BLYP gives neutral interstitial F (F_i) in CrF3 (space group R-3c, no. 167) (supercell of 32 atoms) a calculated widest band gap in the vicinity of the Fermi level of 0.667 eV and a calculated energy gap between occupied and unoccupied states of 0.667 eV.
revPBE gives substitutional Ge on the Ga site (Ge_Ga) in InGaO3 (space group R32, no. 155) (Ge doping level: 25%) a calculated widest band gap in the vicinity of the Fermi level of 1.044 eV and a calculated energy gap between occupied and unoccupied states of 0.000 eV. Experimentally, undoped InGaO3 (β-Ga2O3 type, C2/m) has a band gap of 3.3 eV (approximate).
mBJ predicts that Te substituting for As in Tl3AsS3 (space group R3m) (1 in 4) has a calculated widest band gap in the vicinity of the Fermi level of 1.187 eV and a calculated energy gap between occupied and unoccupied states of 0.000 eV.
SCAN gives kesterite-type Cu2ZnSnS4 (at a (001) biaxial strain of -0.8%) (remark: doubtful) a calculated widest band gap in the vicinity of the Fermi level of 0.468 eV.
optB88-vdW predicts that Y6O8Cl (space group P1, no. 1) (two dopants in close proximity) has a calculated widest band gap in the vicinity of the Fermi level of 3.198 eV and a calculated energy gap between occupied and unoccupied states of 0.574 eV.
DFT (PBE) gives ordered Mg0.75Zn0.25O (space group Pm-3m, no. 221) a calculated widest band gap in the vicinity of the Fermi level of 2.324 eV and a calculated energy gap between occupied and unoccupied states of 2.324 eV.
MS2 gives a neutral In-on-Ga antisite (site 5 of 5) in InGa5N6 (space group Cm) (36-atom cell) a calculated widest band gap in the vicinity of the Fermi level of 1.280 eV and a calculated energy gap between occupied and unoccupied states of 1.280 eV.
HSE06 hybrid DFT gives As substituting for C (site 2 of 5) in SnSi4C5 (space group R3m) (1 in 15) a calculated widest band gap in the vicinity of the Fermi level of 1.579 eV and a calculated energy gap between occupied and unoccupied states of 0.000 eV.
HSE06@PBE gives a neutral Te vacancy (3-fold site) in Ga2Te5 (space group I4/m) (28-atom cell) a calculated widest band gap in the vicinity of the Fermi level of 1.172 eV and a calculated energy gap between occupied and unoccupied states of 1.172 eV. In the lab, Ga2Te5 (I4/m) shows a smallest direct gap of 1.36 eV (film, optical absorption corrected for scattering).
HSE06@PBE predicts that neutral interstitial O (O_i) in ordered Mg0.5Zn0.5O (space group P-4m2, no. 115) (supercell of 32 atoms) has a calculated widest band gap in the vicinity of the Fermi level of 3.551 eV and a calculated energy gap between occupied and unoccupied states of 3.551 eV. Experiment gives Mg0.5Zn0.5O (alloy) a band gap of 4.5 eV (film, metastable solid solution).
HSE06@PBE gives neutral antisite Se on the S sublattice (Se_S) in ordered ZnS0.5Se0.5 (space group P-4m2, no. 115) (32-atom supercell at -0.8% (001) epitaxial strain) a calculated widest band gap in the vicinity of the Fermi level of 2.740 eV and a calculated energy gap between occupied and unoccupied states of 2.740 eV.
PBE+D3 gives a neutral Cu interstitial in Cd4S3Se (space group P3m1) (32-atom cell) a calculated widest band gap in the vicinity of the Fermi level of 0.509 eV and a calculated energy gap between occupied and unoccupied states of 0.000 eV.